InB5N4P2 [Cm] / rev-vdW-DF2 / unit-cell parameter a 14.21 Å / b 2.849 Å / unit cell dimension c 8.429 Å / crystallographic density Dx 3.241 g/cm³ / nearest-neighbor distance averaged over all atoms 1.588 Å / β (conventional cell) 120.6 °
InGa2P3 [R3] / GGA-PBE / unit-cell parameter a 6.908 Å / unit cell dimension c 19.72 Å / crystallographic density Dx 4.245 g/cm³ / nearest-neighbor distance averaged over all atoms 2.413 Å / d_min(Ga–first shell) 2.360 Å / longest Ga–X distance (X = first-shell neighbor) 2.444 Å
CrVO3 [R3c] / GGA-PBE / unit-cell parameter a 4.921 Å / unit cell dimension c 14.00 Å / crystallographic density Dx 5.122 g/cm³ / nearest-neighbor distance averaged over all atoms 1.965 Å / d_min(Cr–first shell) 1.975 Å / longest Cr–X distance (X = first-shell neighbor) 2.036 Å
wurtzite InP [P63mc] / GGA-PBEsol / unit-cell parameter a 4.149 Å / unit cell dimension c 6.811 Å / crystallographic density Dx 4.768 g/cm³ / nearest-neighbor distance averaged over all atoms 2.543 Å / d_min(P–first shell) 2.543 Å / longest P–X distance (X = first-shell neighbor) 2.551 Å [measured: InP (F-43m): density = 4.79 g/cm³ (theoretical density); InP (P63mc): a = 4.142, c = 6.801 Å (nanostructure, X-ray diffraction)]
TiWAl4 [Amm2], +1% uniaxial deformation along [001] / GGA-PBEsol / unit-cell parameter a 3.996 Å / b 3.817 Å / unit cell dimension c 11.97 Å / crystallographic density Dx 6.175 g/cm³ / nearest-neighbor distance averaged over all atoms 2.676 Å / d_min(Ti–first shell) 2.705 Å
CrMoN2 [P-3m1] / GGA-PBEsol / unit-cell parameter a 2.766 Å / unit cell dimension c 5.354 Å / crystallographic density Dx 8.238 g/cm³ / nearest-neighbor distance averaged over all atoms 2.053 Å
PtNi2TeO6 [R3] / GGA-PBE / unit-cell parameter a 5.345 Å / unit cell dimension c 14.01 Å / crystallographic density Dx 7.706 g/cm³ / nearest-neighbor distance averaged over all atoms 2.069 Å / d_min(Ni–first shell) 2.058 Å / longest Ni–X distance (X = first-shell neighbor) 2.153 Å
AgMnGe2O6 [P2] / PBE+U / unit-cell parameter a 5.907 Å / b 5.053 Å / unit cell dimension c 6.029 Å / β (conventional cell) 116.0 °
rhombohedral LaFeO3 [R-3c], spins alternating (0001) planes / GGA-PBE (remark: doubtful: the result may have an error that comes from the set-up or the analysis) / unit-cell parameter a 5.596 Å / unit cell dimension c 13.78 Å
HfNbTi2O8 [Pmmm], under biaxial strain of +1% in the (001) plane / r²SCAN / unit-cell parameter a 3.081 Å / b 6.718 Å / unit cell dimension c 6.649 Å / crystallographic density Dx 5.975 g/cm³ / nearest-neighbor distance averaged over all atoms 2.001 Å / d_min(O–first shell) 1.965 Å
MgCr2O4 [Fd-3m], P = 5 GPa / GGA-PBE / unit-cell parameter a 8.345 Å / crystallographic density Dx 4.396 g/cm³ / nearest-neighbor distance averaged over all atoms 1.976 Å / average nearest-neighbor distance at the 4-coordinate O site 1.990 Å [measured: MgCr2O4 (picrochromite, spinel, Fd-3m) at ambient pressure: a = 8.333 Å (299 K, X-ray diffraction); MgCr2O4 (spinel, Fd-3m) at ambient pressure: density = 4.43 g/cm³ (given as specific gravity)]
hcp Ir [P63/mmc] / GGA-PBE / unit-cell parameter a 2.749 Å / unit cell dimension c 4.456 Å / crystallographic density Dx 21.89 g/cm³ / nearest-neighbor distance averaged over all atoms 2.736 Å / d_min(Ir–first shell) 2.736 Å / longest Ir–X distance (X = first-shell neighbor) 2.749 Å [measured: Ir (cubic, Fm-3m): density = 22.5 g/cm³]